{"formula": "demicheleite-(I) (bismuth thioiodide)", "xc": "r2SCAN", "enthalpy of formation [eV per atom]": -0.56, "experimental value": "formation enthalpy = -121.2 kJ/mol (powder, 298 K, EMF with an ionic-liquid electrolyte)"}
{"formula": "ordered Mg0.8Zn0.2O (0 0 1)", "sg": "#71", "case": "7.4 Å film", "xc": "PBEsol+D3(BJ)", "surface energy [J/m²]": 3.07}
{"formula": "ordered In0.2Ga0.8P (11-20)", "sg": "#160", "case": "7.8 Å film", "xc": "PBEsol", "surface energy [J/m²]": 0.78}
{"formula": "Ag3AsO4 (trisilver arsenate)", "sg": "#218", "case": "Si dopant on an As site (SiAs), 1 in 4", "xc": "PET-OMat-S (machine-learned potential)", "ΔE_sub [eV]": -3.48}
{"formula": "ordered WS0.5Se1.5", "sg": "#156", "case": "Br dopant on a Se site (BrSe) (site 1 of 3), 1 in 12", "xc": "PBE+D3(BJ)", "remark": "doubtful", "net magnetic moment of the simulation cell (spin only) [μ_B]": 0.001, "maximum atom-resolved spin moment [μ_B]": 0.000}
{"formula": "Na2BrF", "sg": "P4/mmm", "case": "(110) surface, 5.6 Å film", "xc": "rSCAN", "calculated Eg [eV]": 5.49}
{"formula": "CaMgSi (calcium magnesium silicide)", "sg": "#62", "case": "(0 0 1)-oriented surface, 4.1 Å film", "xc": "PBE", "ionization potential (IP) [eV]": 2.69}
{"formula": "Hf5N5O2", "sg": "#12", "case": "neutral vacant Hf site (VHf) (next to 5 N and 1 O), 36-atom cell, from the pure elements", "xc": "SevenNet-l3i5 (machine-learned potential)", "E_form [eV]": 4.91}
{"formula": "D022 VNi3", "sg": "I4/mmm", "case": "(100) surface, 8.7 Å film", "xc": "PBE", "electron work function [eV]": 4.72}
{"formula": "orthorhombic MgGeN2", "sg": "Pna21", "xc": "PBE+D3", "calculated direct gap Eg,dir [eV]": 2.803, "experimental value": "MgGeN2 (Pna21): band gap = 4.28 eV (film, optical transmittance)"}
{"formula": "Al3As2P", "sg": "#21", "case": "neutral vacant As site (VAs) (site 2 of 3), 24-atom cell", "xc": "LDA", "remark": "doubtful", "net magnetic moment of the simulation cell (spin only) [μ_B]": 0.013, "maximum atom-resolved spin moment [μ_B]": 0.001}
{"formula": "ordered InP0.4Sb0.6 (1 0 0)", "sg": "#44", "case": "4.4 Å film", "xc": "HSE03", "EA [eV]": 3.50}
{"formula": "ordered Ga0.8Al0.2P (1 0 0)", "sg": "#44", "case": "5.8 Å film", "xc": "r2SCAN", "ionization potential (IP) [eV]": 5.72}
{"formula": "AsHg3ISSe3", "sg": "#186", "case": "neutral vacant I site (VI), 36-atom cell", "xc": "PBE", "remark": "doubtful", "net magnetic moment of the simulation cell (spin only) [μ_B]": 0.321, "maximum atom-resolved spin moment [μ_B]": 0.036}
{"formula": "BiLuSbSc", "sg": "#160", "xc": "PBE", "lowest optical-branch frequency at the BZ center (negative for an imaginary mode) [1/cm]": 91.55}
{"formula": "Mo2WS3Te3", "case": "sheet", "xc": "PBE", "remark": "doubtful", "ionization potential (IP) [eV]": 5.78}
{"formula": "ZrTiSi2", "sg": "Pmn21", "case": "(010) surface, 6.8 Å film", "xc": "r2SCAN", "electronic DOS in a window of about ±0.2 eV centered on the Fermi energy [states/eV per atom]": 0.462}
{"formula": "C54 titanium digermanide (0 0 1)", "sg": "#70", "case": "8.8 Å film", "xc": "PBE", "electronic DOS in a window of about ±0.2 eV centered on the Fermi energy [states/eV per atom]": 0.935}
{"formula": "Li2SnN2 (lithium tin nitride)", "sg": "#164", "case": "(11-20)-oriented surface, 9.8 Å film", "xc": "PET-MAD-S 1.6 (machine-learned potential)", "surface energy [J/m²]": 1.55}
{"formula": "InAl2BP4", "sg": "P3m1", "case": "(11-20) surface, 9.4 Å film", "xc": "r2SCAN", "EA [eV]": 3.97}
{"formula": "alpha-tungsten silicide", "case": "neutral vacant Si site (VSi), 27-atom cell, Si-rich", "xc": "PBEsol", "E_form [eV]": 2.87}
{"formula": "GeSe2 (germanium(IV) selenide)", "sg": "#43", "case": "(0 1 0)-oriented surface, 10.1 Å film", "xc": "PBE", "EA [eV]": 4.78}
{"formula": "MoSSe3Ta", "sg": "#156", "case": "As dopant on a S site (AsS), 1 in 4", "xc": "SCAN", "electronic DOS in a window of about ±0.4 eV centered on the Fermi energy [states/eV per atom]": 0.345}
{"formula": "rock-salt hafnium(IV) carbide (1 1 0)", "sg": "#225", "case": "11.3 Å film", "xc": "PBE", "remark": "doubtful", "Fermi-level density of states [states/eV per atom]": 0.313}